Simulation summary

At the PBEsol level, GaN2Sc (R-3m) shows a volume of 10.3 Å³/atom. At the rSCAN level, C2N3Nb4Ti (P-6m2) shows a volume of 11.1 Å³/atom. At the PET-MAD-S 1.6 (machine-learned potential) level, GaO10Sb4V (Cm) shows a volume of 14.7 Å³/atom. According to PET-OMAD-S (machine-learned potential), Ge3PbSi2 (C222) has a volume of 24.2 Å³/atom. In experiments on unstrained NZr (Fm-3m), the volume is 11.99 Å³/atom (diffraction). According to LDA, NZr (P6_3/mmc) (under uniaxial strain of +1% in the [0001] direction) has a volume of 12.2 Å³/atom. According to GFN1-xTB (tight binding), Si3Sn (P3m1) has a volume of 24.1 Å³/atom. According to LDA, Mg3SeTe2 (P3m1) (remark: doubtful) has a volume of 29.8 Å³/atom. According to PBE, Cs2Se5 (P2_12_12_1) has a volume of 40.2 Å³/atom.